DFT results

- Ni2NCl (No. 115): GGA-PBEsol average DOS within approximately ±0.2 eV of the Fermi level 0.546 states/eV per atom, average electron speed at the Fermi level 1.457 10⁵ m/s
- Mo2F5 (molybdenum fluoride) (No. 15): DFT-LDA crystal density 5.837 g/cm^3, mean NN distance 2.017 Å, length of lattice vector a 7.922 Å, b lattice parameter 7.779 Å, c-axis lattice parameter 6.202 Å, ∠(a, c) of the conventional cell 121.3 degrees
- K2HgO2 (potassium mercury oxide) (No. 139), -1% (110) biaxial strain: GGA-PBE cell volume per atom 21.4 Å^3/atom [experiment: unstrained K2HgO2 (I4/mmm): volume = 21.42 Å³/atom (diffraction)]
- CaPbTi2O6 (calcium lead titanium oxide) (No. 99): GGA-PBE length of lattice vector a 5.378 Å, c-axis lattice parameter 4.644 Å, crystal density 5.428 g/cm^3, mean NN distance 1.976 Å, shortest bond length from Pb to its first coordination sphere 2.489 Å, longest Pb bond length in the first coordination shell 2.800 Å